DFT results

When trigonal MoW2 [P-3m1, No. 164] is calculated with PET-OMat-S (machine-learned potential) (remark: without LO-TO splitting), the highest optical phonon frequency at Γ is 225 cm^-1.
In the lab, P3N5 (Imm2) shows a = 2.613, b = 12.872, c = 4.4 Å (diffraction, on the paper's own axes). In the lab, unstrained P3N5 (γ, Imm2) shows a density of 3.65 g/cm³. We ran DFT (LDA) on gamma-triphosphorus pentanitride (ε_biax = -1.2% in the (001) plane) and found that its a-axis length is 2.579 Å, its b-axis length is 12.65 Å, its c is 4.374 Å, its theoretical density is 3.793 g/cc, its average nearest-neighbor distance is 1.657 Å and its shortest N–neighbor distance in the first coordination shell is 1.570 Å.
We ran DFT-PBE on rhombohedral Al2Ag3Ni3 [R3m, No. 160] (under an applied pressure of 20 GPa) and found that its DOS within ~0.2 eV of EF is 0.473 states/eV per atom.
We ran DFT (r2SCAN) on Ru2Rh3Co3 [P3m1] (+3% biaxial strain in the (0001) plane) and found that its DOS within ~0.2 eV of EF is 1.013 states/eV per atom, its spin polarization ratio near the Fermi energy is -29.00 % and its highest spin moment of any atom is 2.148 Bohr magnetons.
We ran revPBE+D3(BJ) on tetragonal AgO4I [I-42m, No. 121] (remark: without LO-TO splitting) and found that its highest optical phonon frequency at Γ is 695 cm^-1.
When monoclinic Cd2MgSeTe2 [Cm, No. 8] (+1.5% uniaxial strain parallel to [010]) is calculated with DFT-PBEsol, the calculated bandgap is 1.02 eV.
When trigonal AlIn2Sb3 [P3m1, No. 156] (+2% strain along [11-20], no Poisson relaxation) is calculated with DFT-PBE, the strain energy is 2.818 meV atom⁻¹ and the uniaxial stress (tension positive) is 1.332 GPa.
We ran RPBE on hexagonal strontium zirconium selenide [P63/mmc, No. 194] (under an applied pressure of 2 GPa) (remark: doubtful) and found that its DOS within ~0.2 eV of EF is 0.225 states/eV per atom.
When tetragonal Lu3Si2F [P-4m2, No. 115] is calculated with DFT-PBE (remark: doubtful: it relaxed to a cell whose proportions differ from the given one's by over 8%), the mean atomic volume is 22.1 Å³ per atom.
When orthorhombic Ti2SrPbO6 [Amm2, No. 38] is calculated with TPSS (remark: doubtful), the directionally averaged hole effective mass (harmonic mean) is 1.394 m_e.
When monoclinic ordered MgGa0.5Al1.5O4 [Cm, No. 8] is calculated with PBE0@PBE, the calculated bandgap is 5.84 eV.
We ran DFT-PBEsol on monoclinic ordered CdS0.5Se0.5 [Pm, No. 6] (-1% uniaxial strain parallel to [100]) and found that its calculated direct gap Eg,dir is 0.666 eV.
When monoclinic ordered KTa0.5Nb0.5O3 [Pm, No. 6] (ε_biax = -0.75% in the (001) plane) is calculated with PET-MAD-S 1.6 (machine-learned potential), the mean atomic volume is 12.9 Å³ per atom.
When monoclinic ordered Mg0.5Cd0.5ClBr [Cm, No. 8] is calculated with PBE+D3(BJ), the calculated bandgap is 3.33 eV.
We ran DFT-PBEsol on tetragonal Nb3HfO8 [I-42m, No. 121] (remark: doubtful) and found that its DOS within ~0.4 eV of EF is 0.766 states/eV per atom.
When trigonal CoPt2Mn [P3m1, No. 156] is calculated with PET-OMat-S (machine-learned potential) (remark: not the ground state), the lowest zone-centre optic mode frequency (negative when imaginary) is 42.14 cm^-1.
We ran optB88-vdW on HgZn3Se2Te2 [Pmm2] (-0.5% biaxial strain in the (001) plane) and found that its calculated direct gap Eg,dir is 0.358 eV.
We ran r2SCAN+D3(BJ)-ATM on MgZnO2 [R3m] (+2.4% biaxial strain in the (0001) plane, other dimensions held) and found that its strain energy is 13.43 meV atom⁻¹ and its average in-plane stress (tensile positive) is 7.288 GPa.
When rhombohedral InBP2 [R3m, No. 160] is calculated with PW91, the mean atomic volume is 18.9 Å³ per atom.
When rhombohedral ordered CaMg0.5Zn1.5O3 [R3, No. 146] (ε_biax = -3% in the (0001) plane) is calculated with rigid-ion Morse (force field), the mean atomic volume is 13.2 Å³ per atom.
We ran TPSS on hexagonal TaMoTe4 [P-6m2, No. 187] and found that its DOS within ~0.2 eV of EF is 0.541 states/eV per atom.
We ran DFT (LDA) on orthorhombic CuAuO [Cmme, No. 67] (in the unit cell of InCuO) and found that its average nearest-neighbor distance is 1.987 Å and its average nearest-neighbor distance at the 2-coordinate Au site is 2.289 Å.
When a free-standing 2D crystal of MoW2S3Se3 (uniaxially strained in-plane by +2.4%, normal to a shortest lattice vector) is calculated with DFT-PBEsol (remark: doubtful), the ionisation energy is 5.40 eV.
We ran HSE06@PBE on a sheet of Ga3TeS2 (+0.75% uniaxial strain in its plane, at right angles to a shortest lattice vector) and found that its electron affinity (EA) is 3.74 eV.
When TaCrN2 [P-6m2] is calculated with DFT-PBEsol, the ΔEf is -0.88 eV per atom.
When Bi2O3 (P-421c) is measured, the volume is 16.88 Å³/atom (diffraction). When trigonal bismuth(III) oxide [P-3m1, No. 164] is calculated with r2SCAN+D3(BJ), the mean atomic volume is 15.1 Å³ per atom.
We ran DFT-PBE on rhombohedral AlGaS3 [R32, No. 155] and found that its calculated bandgap is 1.35 eV.
When rhombohedral Sc2BiTiO6 [R3, No. 146] is calculated with DFT-PBE (remark: doubtful: it includes the strain energy of another functional's geometry), the ΔEf is -2.72 eV per atom.
When trigonal ordered ZnS0.5Se0.5 [P3m1, No. 156] is calculated with SevenNet-0 (machine-learned potential), the bulk modulus K is 63 GPa.
We ran revPBE on TiSi [Cmmm] (+1% uniaxial strain along [001]) and found that its DOS within ~0.2 eV of EF is 0.558 states/eV per atom and its Fermi velocity averaged over the Fermi surface is 4.712 10⁵ m/s.
When rhombohedral Ba2PTaS6 [R-3, No. 148] is calculated with DFT-PBE, the ΔEf is -1.09 eV per atom.
We ran DFT-PBEsol on a sheet of WMoSe4 and found that its electron affinity (EA) is 5.03 eV.